Within DFT (PBE), GaAl2BAs4 (Pm, monoclinic) is found to have a calculated electronic band gap of 0.42 eV.

ScNbO4 (Cmmm) (+4.5% shear strain between [001] and [100]) was studied in hybrid DFT (HSE06), where its calculated electronic band gap equals 3.45 eV. In experiments on unstrained ScNbO4 (monoclinic wolframite-type, P2/c), the band gap is 4.8 eV (powder, UV-vis diffuse reflectance).

LaVZn2 (P4/mmm, tetragonal) was studied in DFT (PBE) (remark: not the ground state), where its calculated electronic band gap equals 0.00 eV.

Within hybrid DFT (HSE06), ordered Hf0.25Zr0.75O2 (R-3m, rhombohedral) is found to have a calculated electronic band gap of 5.08 eV.

Within hybrid DFT (HSE06), ordered Sn0.3Ge0.4Si0.3 (Cm, monoclinic) is found to have a calculated electronic band gap of 0.00 eV.

Within PW91, ordered Sn0.25Ge0.5625Si0.1875 (P3m1, trigonal) is found to have a calculated electronic band gap of 0.00 eV.

Si2GeO6 (C222, orthorhombic) ((100) biaxial strain, ε = +2%) was studied in DFT (PBEsol), where its calculated electronic band gap equals 4.36 eV.

CdZnS2 (P3m1) was studied in TPSS, where its calculated electronic band gap equals 1.64 eV.